Calculated properties

* ordered Ga<sub>0.75</sub>Al<sub>0.125</sub>In<sub>0.125</sub>As<sub>0.875</sub>Sb<sub>0.125</sub> [Cm, no. 8]: HSE06 mass per unit volume 5.163 g/cm^3, mean nearest-neighbor separation 2.483 Å, cell parameter a 13.43 Å, b 8.171 Å, length of lattice vector c 7.072 Å, β (conventional cell) 90.03 degrees
* BaVNiAs<sub>2</sub> [I-4m2, no. 119], (100) slab, film thickness 7.9 Å: PBEsol electronic density of states near the Fermi level (within about 0.2 eV) 0.503 states/eV per atom, spin polarization near the Fermi level 70.74 %, maximum site-projected spin moment 1.561 μ_B
* Sc2CuS [Cmcm], (001) surface, 11.2 Å film: optB88-vdW electronic density of states near the Fermi level (within about 0.2 eV) 0.653 states/eV per atom
* Rb<sub>2</sub>LiCrBr<sub>6</sub> [P-3m1, no. 164], (10-10) slab, film thickness 18.9 Å: r2SCAN surface energy 0.1 J/m²
* Ta<sub>5</sub>W<sub>2</sub> [R-3m, no. 166]: HSE06 computed E<sub>gap</sub> 0.0 eV
* Zr<sub>6</sub>MnSnPb [P-6, no. 174]: HISS V/N 22 A^3/atom
* HfPd<sub>5</sub>Al [P4/mmm, no. 123], Au<sub>Pd</sub> (12-fold site), 1 out of 20: PET-MAD-S 1.6 (machine-learned potential) substitution energy E<sub>sub</sub> 0.4 eV
* RhAsP [P2<sub>1</sub>/c, no. 14]: r2SCAN shortest nearest-neighbor distance 2.325 Å
* Al<sub>6</sub>AsN<sub>5</sub> [P31m, no. 157]: PBEsol V/N 12 A^3/atom
* Sr<sub>3</sub>Au<sub>2</sub> [R-3, no. 148]: r2SCAN cell parameter a 9.661 Å, length of lattice vector c 18.52 Å [expt.: a = 9.604, c = 18.36 Å (diffraction)]
* ordered Ir<sub>2</sub>RhCoAl<sub>3.5</sub>Ga<sub>0.5</sub> [R-3m, no. 166], two widely spaced dopants: PBEsol (remark: doubtful) electronic density of states near the Fermi level (within about 0.4 eV) 0.386 states/eV per atom
* PtAuAg<sub>2</sub> [C2/m, no. 12], (010) slab, film thickness 7.1 Å: HSE06 (remark: doubtful) electronic density of states near the Fermi level (within about 0.2 eV) 0.299 states/eV per atom
* Hf<sub>3</sub>Cu<sub>4</sub>Si<sub>2</sub> [P-62m, no. 189], (10-10) slab, film thickness 21.6 Å: HSE03 (remark: doubtful: it includes the strain energy of another functional's geometry) surface energy 2.3 J/m²
* YScAs [P4/nmm, no. 129]: HISS computed E<sub>gap</sub> 0.0 eV
* T′-lanthanum cuprate [I4/mmm, no. 139], P<sub>Cu</sub>, 1 out of 5: r2SCAN cell parameter a 4.063 Å, length of lattice vector c 12.88 Å, average bond length at the dopant site (4 nearest neighbors) 1.534 Å, atomic volume change ΔΩ/Ω<sub>0</sub> 5.747 %
* MgZr<sub>3</sub>Pt<sub>2</sub>PdIn<sub>2</sub> [Cm, no. 8], neutral Zr<sub>i</sub>, 27-atom supercell, elemental reference states: PET-OMat-S (machine-learned potential) (remark: doubtful) defect formation energy 3.2 eV
* In<sub>2</sub>NAs [Pmc2<sub>1</sub>, no. 26], (110) slab, film thickness 6.7 Å: CHGNet 0.3.0 (machine-learned potential) surface energy 0.2 J/m²
* Ga5AlSn [P4/mmm]: LDA electronic density of states near the Fermi level (within about 0.4 eV) 0.393 states/eV per atom
* Nb2Mn3Ir [P63/mmc], neutral Mn vacancy, 36-atom cell, from the pure elements: MACE-MPA-0+D3(BJ) (machine-learned potential) defect formation energy 2.4 eV
* Cu2CrS4, sheet: PBEsol EA 5.0 eV
* ScRuNiZn [F-43m, no. 216]: r2SCAN electronic density of states near the Fermi level (within about 0.2 eV) 0.627 states/eV per atom, Fermi-surface average of v<sub>F</sub> 4.434 10⁵ m/s
* 1T-platinum disulfide, Ru<sub>Pt</sub>, 1 out of 9: r2SCAN+D3(BJ) (remark: doubtful: the moment doesn't fit the electron count, so bands are partly filled on this k-mesh) cell spin magnetic moment 1.376 μ_B, maximum site-projected spin moment 0.620 μ_B
* Ni5Cu7 [P3m1], Pd substituting for Cu (site 1 of 7), 14.3% Pd: r2SCAN electronic density of states near the Fermi level (within about 0.4 eV) 0.770 states/eV per atom, spin polarization near the Fermi level -56.10 %, maximum site-projected spin moment 0.779 μ_B
* BaSr<sub>8</sub>MgLa<sub>2</sub> [Imm2, no. 44]: r2SCAN enthalpy of formation 0.1 eV atom⁻¹
* Bi<sub>2</sub>OS<sub>2</sub> [Cmme, no. 67], Te<sub>S</sub> (4-fold site), 1 out of 12: r2SCAN+D3(BJ) (remark: doubtful: the cell, or its vacuum, may be too small for this result) average bond length at the dopant site (4 nearest neighbors) 2.990 Å
* Nb<sub>6</sub>WAl [Pm-3, no. 200], neutral V<sub>W</sub>, 32-atom supercell, elemental reference states: OFR2 (remark: doubtful: it includes the strain energy of another functional's geometry) defect formation energy 3.1 eV
* K<sub>2</sub>Pt [Fm-3m, no. 225], (311) slab, film thickness 11.3 Å: vdW-DF3-opt1 EA 2.4 eV
* ordered Rb<sub>0.5</sub>K<sub>1.5</sub>NaBi [P3m1, no. 156]: HSE06 computed largest gap near E<sub>F</sub> 0.440 eV, computed energy gap between occupied and unoccupied states 0.440 eV
* RhNbO<sub>4</sub> [P2/c, no. 13], (001) slab, film thickness 5.1 Å: HISS (remark: doubtful: it includes the strain energy of another functional's geometry) surface energy 1.5 J/m²
* Mg<sub>3</sub>Cd<sub>3</sub>Se<sub>2</sub>Te<sub>4</sub> [P3m1, no. 156], In<sub>Mg</sub> (site 2 of 3), 1 out of 9: PBEsol substitution energy E<sub>sub</sub> 2.0 eV
* Mg<sub>2</sub>ScZn [P4mm, no. 99], neutral Zn<sub>Mg</sub> (12-fold site), 32-atom supercell, elemental reference states: LDA (remark: doubtful: it includes the strain energy of another functional's geometry) defect formation energy 0.1 eV
* ordered InSbS<sub>1.5</sub>Te<sub>1.5</sub> [Pm, no. 6], 2D sheet, number of layers: 2: HSE06+D3(BJ) (remark: doubtful) work function Φ 5.3 eV